DFT results

Crystal  Symmetry  System  measured  Method  Remark  Result
Pb<sub>2</sub>SrCs<sub>3</sub>Cl<sub>9</sub>  P-3m1, No. 164  -  -  r2SCAN+D3(BJ)  doubtful: it includes the strain energy of another functional's geometry  heat of formation -2.09 eV/atom
Al<sub>7</sub>Cd  P2/m, No. 10  Zn on the Al site (site 4 of 5), 2.38% Zn  -  DFT (PBE)  -  unit-cell parameter a 4.977 Å; cell length b 2.876 Å; lattice parameter c 9.867 Å; doped-site bond distance d<sub>avg</sub>, averaged over the 12 nearest neighbours 2.883 Å; relative change in mean atomic volume -0.034 %
AlBN<sub>2</sub>  P-4m2, No. 115  -  -  hybrid DFT (HSE06)  -  calculated largest energy gap near the Fermi level 4.409 eV; calculated energy gap between occupied and unoccupied states 4.409 eV
TaIrSi  Pnma  (010) surface, 5.7 Å film  -  optB88-vdW  -  calculated band-gap energy 0.00 eV
ordered Cd<sub>0.4</sub>Zn<sub>0.6</sub>S<sub>0.8</sub>Se<sub>0.2</sub>  R3m, No. 160  As on the S site (site 1 of 4), 25% As  -  DFT (r2SCAN)  -  unit-cell parameter a 3.938 Å; lattice parameter c 50.94 Å; doped-site bond distance d<sub>avg</sub>, averaged over the 4 nearest neighbours 2.588 Å; relative change in mean atomic volume 1.557 %
fcc iridium  Fm-3m, No. 225  neutral O at an interstitial site, 27-atom cell  -  DFT (r2SCAN)  -  D(E) averaged from about 0.4 eV below to about 0.4 eV above E<sub>F</sub> 0.923 states/eV per atom
portlandite CaH<sub>2</sub>O<sub>2</sub>  -  free-standing 2D crystal, 3 layers  -  PBE0@PBE  -  calculated minimum direct band gap 6.065 eV
ordered ZnSe<sub>0.25</sub>S<sub>0.75</sub>  Cm, No. 8  -  -  DFT (PBE)  -  unit-cell parameter a 6.748 Å; cell length b 3.898 Å; lattice parameter c 12.93 Å; ρ 4.329 g/cm³; mean nearest-neighbour (NN) spacing 2.367 Å; average bond length from S to its 4 closest atoms 2.369 Å
RuWSi  P31m, No. 157  neutral vacant W site, 27-atom cell  -  SCAN  doubtful: the average over energy may be far from the value at the Fermi level itself, and can even change the other way  D(E) averaged from about 0.4 eV below to about 0.4 eV above E<sub>F</sub> 0.741 states/eV per atom
monoclinic gallium telluride  C2/m, No. 12  free-standing 2D crystal, 2 layers  GaTe (C2/m): band gap 1.67 eV (nanostructure, 4 layers, room-temperature photoluminescence peak)  HSE06@PBE  -  calculated band-gap energy 1.78 eV
Ag<sub>2</sub>Li<sub>3</sub>F<sub>5</sub>  Immm, No. 71  -  -  DFT (PBEsol)  -  volume 10.5 Å^3/atom
cesium dichloroiodide(10-10) surface  R-3m, No. 166  7.2 Å film  -  HSE06@PBE  -  electron affinity χ 3.35 eV